formula; symmetry; system; method; remark; result; experiment
Ag3VTe4; P-43m; Se_Te defect, 1 in 16; MS0; -; "calculated maximum gap around the Fermi energy 0.781 eV; calculated HOMO-LUMO gap 0.781 eV"; -
Ti4MoAl3; Cm; Ti_Al[0] defect (next to 3 Al, 2 Mo and 7 Ti), 32-atom cell; LDA; -; mean density of states in a window of roughly ±0.4 eV centred on EF 0.928 states/eV per atom; -
Zn7S6Se; R3m; V_S[0] defect (site 4 of 6), 42-atom cell; HSE06; -; "calculated maximum gap around the Fermi energy 2.607 eV; calculated HOMO-LUMO gap 2.607 eV"; -
ZrSnO4(001); C2/c; 5.7 Å film; LDA; -; calculated minimum direct band gap 1.959 eV; -
CaY2ZrP4; P2/m; V_Y[0] defect (site 1 of 2), 32-atom cell; PBEsol; -; mean density of states in a window of roughly ±0.4 eV centred on EF 0.354 states/eV per atom; -
KVCl6; F-43m; Mo_V defect, 1 in 4; MACE-MPA-0 (machine-learned potential); -; energy of substitution 0.82 eV; -
ordered Zr0.5Ti0.5Zn2; F-43m; Ni_Zn defect, 1 in 16; SOGGA11; doubtful: it includes the strain energy of another functional's geometry; energy of substitution -0.23 eV; -
Y5NiPb3; P63/mcm; V_Pb[0] defect, 36-atom cell, from the pure elements; PBEsol; -; E_f 2.82 eV; -
BaMgH4(110); Cmcm; 11.8 Å film; r2SCAN; -; conduction band minimum below the vacuum level 0.80 eV; -
SrCa4Mg; P4/mmm; (101) surface, 11.6 Å film; r2SCAN; -; surface energy γ 0.58 J m-2; -
KNiAu3C6N6; P312; H_i[0] defect, 34-atom cell; vdW-DF2; -; "calculated maximum gap around the Fermi energy 0.573 eV; calculated HOMO-LUMO gap 0.057 eV"; -
ZrRhCuSi2; I-4m2; -; r2SCAN; -; "cell parameter a 3.774 Å; c lattice constant 10.33 Å"; -
TiTa5Al2C4; P3m1; -; r2SCAN; -; "cell parameter a 3.097 Å; c lattice constant 19.00 Å"; -
Ca2AuBi; Fm-3m; -; LAK; doubtful: the gap is so narrow that the bands may be crossed or inverted; calculated VBM–CBM gap 0.14 eV; -
Ag6InSn; P-6m2; Sb_Sn defect, 1 in 6; r2SCAN; -; mean density of states in a window of roughly ±0.4 eV centred on EF 0.278 states/eV per atom; -
Se; P212121; Se_i[0] defect, 32-atom cell; HSE06+D3(BJ); -; "calculated maximum gap around the Fermi energy 2.051 eV; calculated HOMO-LUMO gap 2.051 eV"; undoped Se (grey selenium): band gap = 1.8 eV (300 K)
SrCaRh2Ge2; P4mm; -; PBEsol; -; formation energy from the elements -0.75 eV/atom; -
PdSnSe3; C2/m; Al substituting for Pd, 1 in 6; HSE06; -; "calculated maximum gap around the Fermi energy 1.075 eV; calculated HOMO-LUMO gap 0.000 eV"; -
CdZn3S2Se2(010); Cm; 7.9 Å film; SOGGA; doubtful: it includes the strain energy of another functional's geometry; surface energy γ 0.41 J m-2; -
K5H3F2(110); C2/m; 14.6 Å film; vdW-DF2; -; conduction band minimum below the vacuum level 1.73 eV; -
KRhSe2; R3m; -; PBEsol; -; "calculated maximum gap around the Fermi energy 0.697 eV; calculated HOMO-LUMO gap 0.697 eV"; -
Ta15Ru; Pm-3m; V_Ta[0] defect (site 1 of 4), 32-atom cell, Ru-rich; HSE06; doubtful: it includes the strain energy of another functional's geometry; E_f 3.71 eV; -
Au2BrI; P42cm; sheet, 2 layers; optB88-vdW; -; cleaving energy 0.35 J m-2; -
CaAu3Sn3; P21/m; -; PBEsol; -; volume 22.9 Å3/atom; -
OsO2Cl2; -; neutral Cl-on-Os antisite in a sheet, 20-atom cell; PBEsol; doubtful; mean density of states in a window of roughly ±0.4 eV centred on EF 0.503 states/eV per atom; -
Ni2Si; Fm-3m; -; MACE-MPA-0 (machine-learned potential); -; volume 12.6 Å3/atom; Ni2Si (P63/mmc): volume = 10.51 Å³/atom (diffraction)
CdO; Pmmn; neutral Cd vacancy (site 2 of 2), 24-atom cell; r2SCAN; -; "calculated maximum gap around the Fermi energy 0.305 eV; calculated HOMO-LUMO gap 0.000 eV"; undoped CdO (Fm-3m): band gap = 0.8 eV
Ba2Cu4Zn5(001); C2/m; 6.2 Å film; BLYP; doubtful: it includes the strain energy of another functional's geometry; surface energy γ 0.68 J m-2; -
CaAu4Al8; I4/mmm; -; LDA; -; mean density of states in a window of roughly ±0.4 eV centred on EF 0.305 states/eV per atom; -
bcc Ta(001); -; 14.8 Å film; r2SCAN; -; mean density of states in a window of roughly ±0.2 eV centred on EF 0.945 states/eV per atom; -
LiNbTe2; P63/mmc; -; r2SCAN; -; "cell parameter a 3.792 Å; c lattice constant 14.75 Å"; -
TaMoN; P4/nmm; Hf_Mo defect, 1 in 8; r²SCAN+SOC; -; energy of substitution 0.49 eV; -